Computed values

Compound & Space group & Case & Theory & Result & observed \\
\hline
Mo$_{6}$Cu$_{7}$ & R$\bar{3}$m, #166 & - & EAM (force field) & softest optical mode frequency at q = 0 (negative if unstable) 73.16 cm⁻¹ & - \\
IrCuAl$_{2}$ & P3m1, #156 & - & SevenNet-0 (machine-learned potential) & softest optical mode frequency at q = 0 (negative if unstable) 87.57 cm⁻¹ & - \\
KSn2Cl5 & I4/mcm & at 4 GPa & DFT-PBE & softest optical mode frequency at q = 0 (negative if unstable) 48.47 cm⁻¹; mean high-frequency relative permittivity 4.858; directionally averaged long-wavelength refractive index 2.204 & - \\
B2 CoGa & - & +3% biaxial strain in (110), no Poisson relaxation & DFT-PBE & softest optical mode frequency at q = 0 (negative if unstable) 180.0 cm⁻¹ & - \\
Sc$_{3}$InS$_{3}$Se$_{3}$ & R3m, #160 & - & PET-OMAD-S+D3(BJ) (machine-learned potential) & softest optical mode frequency at q = 0 (negative if unstable) 25.66 cm⁻¹ & - \\
SiGe & P$\bar{6}$m2, #187 & under biaxial strain of +1.6% in the (0001) plane & DFT-r2SCAN & softest optical mode frequency at q = 0 (negative if unstable) 76.84 cm⁻¹ & - \\
Bi$_{3}$Sb & Pm, #6 & - & DFT-PBEsol & softest optical mode frequency at q = 0 (negative if unstable) 23.60 cm⁻¹ & - \\
MgPd$_{2}$In & Fm$\bar{3}$m, #225 & - & PET-OMat-S (machine-learned potential) & softest optical mode frequency at q = 0 (negative if unstable) 97.23 cm⁻¹ & - \\
beta-Si3N4 & P63/m & started as P63 & DFT-PBEsol & softest optical mode frequency at q = 0 (negative if unstable) 174.0 cm⁻¹; mean high-frequency relative permittivity 4.311 & electronic permittivity = 4 \\
AlTaO4 & Pbcn & +0.8% biaxial strain in the (010) plane & MACE-MPA-0 (machine-learned potential) & softest optical mode frequency at q = 0 (negative if unstable) 77.94 cm⁻¹ & - \\
RbAgCuBr$_{4}$ & I$\bar{4}$m2, #119 & - & PET-OMat-S (machine-learned potential) & softest optical mode frequency at q = 0 (negative if unstable) -33.01 cm⁻¹ & - \\
aluminium nitride (AlN) & F$\bar{4}$3m, #216 & under biaxial strain of +0.8% in the (001) plane & DFT-PBEsol & softest optical mode frequency at q = 0 (negative if unstable) 639.8 cm⁻¹; mean high-frequency relative permittivity 4.653 & unstrained AlN (zinc blende, F-43m): electronic permittivity = 4.2 \\
PtPdCo2 & C2/m & - & SevenNet-0 (machine-learned potential) & softest optical mode frequency at q = 0 (negative if unstable) 93.78 cm⁻¹ & - \\
Mo2SSe3 & - & sheet, +4% uniaxial strain along a shortest lattice vector, other dimensions held & SevenNet-0 (machine-learned potential) & softest optical mode frequency at q = 0 (negative if unstable) 78.73 cm⁻¹ & - \\
fluorite-type Al$_{2}$Cu & Fm$\bar{3}$m, #225 & +3% biaxial strain in (001), no Poisson relaxation & EAM (force field) & softest optical mode frequency at q = 0 (negative if unstable) 192.0 cm⁻¹ & - \\
HfRh3 & Pm-3m & -2.4% biaxial strain in the (001) plane & SevenNet-l3i5 (machine-learned potential) & softest optical mode frequency at q = 0 (negative if unstable) 88.86 cm⁻¹ & - \\
TaMoC2 & P4/mmm & - & DFT-PBEsol & softest optical mode frequency at q = 0 (negative if unstable) 143.5 cm⁻¹ & - \\
hcp copper & P6$_{3}$/mmc, #194 & uniaxial strain ∥ [11$\bar{2}$0]: +2% & DFT-PBE & softest optical mode frequency at q = 0 (negative if unstable) 102.0 cm⁻¹ & - \\
InGaS$_{3}$ & R3c, #161 & under biaxial strain of -3% in the (0001) plane & DFT-r2SCAN & softest optical mode frequency at q = 0 (negative if unstable) 65.25 cm⁻¹ & - \\
InScO$_{3}$ & R3m, #160 & - & MACE-MPA-0 (machine-learned potential) & softest optical mode frequency at q = 0 (negative if unstable) -137.2 cm⁻¹ & - \\
InSc$_{3}$N$_{4}$ & P$\bar{6}$m2, #187 & - & PET-MAD-S 1.6 (machine-learned potential) & softest optical mode frequency at q = 0 (negative if unstable) 138.4 cm⁻¹ & - \\
MgCdAl$_{4}$O$_{8}$ & F$\bar{4}$3m, #216 & - & DFT-PBEsol & softest optical mode frequency at q = 0 (negative if unstable) 162.7 cm⁻¹; mean high-frequency relative permittivity 3.401; directionally averaged long-wavelength refractive index 1.844; n$_{e}$ − n$_{o}$ 0.000 & - \\
zinc-blende indium mononitride & - & under biaxial strain of -3% in the (001) plane & DFT-PBE & softest optical mode frequency at q = 0 (negative if unstable) 436.4 cm⁻¹ & - \\
Ge$_{2}$SSe & - & 2D slab, +1% in-plane biaxial strain & DFT-PBE & softest optical mode frequency at q = 0 (negative if unstable) 48.07 cm⁻¹ & - \\
3C-carborundum & - & under biaxial strain of -3% in the (001) plane & non-SCC DFTB (tight binding) & softest optical mode frequency at q = 0 (negative if unstable) 888.7 cm⁻¹ & - \\
CdZnS2 & P-4m2 & at 3 GPa & DFT-PBEsol & softest optical mode frequency at q = 0 (negative if unstable) 58.17 cm⁻¹; mean high-frequency relative permittivity 6.233; directionally averaged long-wavelength refractive index 2.497 & - \\
TiSn$_{2}$S$_{4}$Se$_{2}$ & P3m1, #156 & - & PET-MAD-S 1.6+D3(BJ) (machine-learned potential) & softest optical mode frequency at q = 0 (negative if unstable) 23.55 cm⁻¹ & - \\
PbSrTi$_{2}$O$_{6}$ & P4/mmm, #123 & fixed BaSrTi$_{2}$O$_{6}$ cell & PET-OMAD-S (machine-learned potential) & softest optical mode frequency at q = 0 (negative if unstable) -157.2 cm⁻¹ & - \\
Ir$_{2}$TlSi$_{2}$ & P$\bar{3}$m1, #164 & - & PET-OMat-S (machine-learned potential) & softest optical mode frequency at q = 0 (negative if unstable) -37.25 cm⁻¹ & - \\
MgCdS$_{2}$ & R$\bar{3}$m, #166 & under biaxial strain of +1.5% in the (0001) plane & DFT-PBE & softest optical mode frequency at q = 0 (negative if unstable) 101.7 cm⁻¹; mean high-frequency relative permittivity 6.928; directionally averaged long-wavelength refractive index 2.632 & - \\
GaPSe4 & I-4 & -2.4% biaxial strain in the (001) plane & DFT-PBE & softest optical mode frequency at q = 0 (negative if unstable) 50.28 cm⁻¹; mean high-frequency relative permittivity 7.287; directionally averaged long-wavelength refractive index 2.700 & - \\
tetragonal C1 K1 P1 Ti2 & P4mm, tetragonal & -1.5% biaxial strain in the (110) plane & DFT-PBEsol & softest optical mode frequency at q = 0 (negative if unstable) 87.37 cm⁻¹ & - \\